| Compound | Space group | Case | Theory | Remark | Result | expt. |
|---|---|---|---|---|---|---|
| hcp cadmium | P63/mmc | at 3 GPa | hybrid DFT (HSE06) | - | electronic density of states near the Fermi level (within about 0.2 eV) 0.182 states/eV per atom; avg. Fermi velocity v_F 16.49 10⁵ m/s | - |
| TaCoRh | C2/m | (001) biaxial strain, ε = -0.5% | DFT (r2SCAN) | - | lowest optical-branch frequency at the BZ center (negative for an imaginary mode) 110.9 cm⁻¹ | - |
| SbN2F5 | Immm | - | TASK | doubtful | hole effective mass m_h* harmonically averaged over directions 6.146 m_e | - |
| AlNi2Cu3 | P6/mmm | - | r²SCAN+rVV10 | - | formation energy per atom 0.03 eV atom⁻¹ | - |
| Zr3ZnC | Pm-3m | - | r²SCAN+rVV10 | - | formation energy per atom -0.52 eV atom⁻¹ | - |
| Y3Ni2O6 | I4/mmm | - | TM | - | electronic density of states near the Fermi level (within about 0.4 eV) 0.191 states/eV per atom | - |
| AlIn3Ge2S2 | C2 | fixed AlIn3Si2S2 cell | hybrid DFT (HSE06) | - | calculated bandgap energy 1.12 eV | - |
| Mg3Y3AgSi2 | P-62m | - | DFT (LDA) | - | electronic density of states near the Fermi level (within about 0.2 eV) 0.350 states/eV per atom | - |
| SnGeO4 | I41md | - | DFT (PBEsol) | doubtful | mean electronic dielectric constant ε_∞ 4.684; orientationally averaged refractive index in the long-wavelength limit 2.164 | - |
| Mg2GeTe4 | I-42m | - | hybrid DFT (HSE06) | - | calculated bandgap energy 1.76 eV | - |
| KCuH2 | C2/m | - | hybrid DFT (HSE06) | - | calculated min. direct gap 2.601 eV | - |
| GaCuO2 | C2/m | - | DFT (r2SCAN) | - | incompressibility 174 GPa | GaCuO2 (delafossite, R-3m): bulk modulus = 202 GPa (powder) |
| TiW2MoS2Se6 | Pmm2 | - | rVV10 | - | formation energy per atom -0.69 eV atom⁻¹ | - |
| CuAuCdSiTe4 | I-4 | - | PBEsol+D3(BJ) | - | mixing energy relative to Cu2CdSiTe4 and Au2CdSiTe4 in the I-42m structure -1.733 meV/atom | - |
| Sn2Pb2S3Se | Cm | - | hybrid DFT (HSE06) | - | formation energy per atom -0.46 eV atom⁻¹ | - |
| Zr3InN | Pmmm | - | SCAN | - | mean atomic volume 18.6 Å³/atom | - |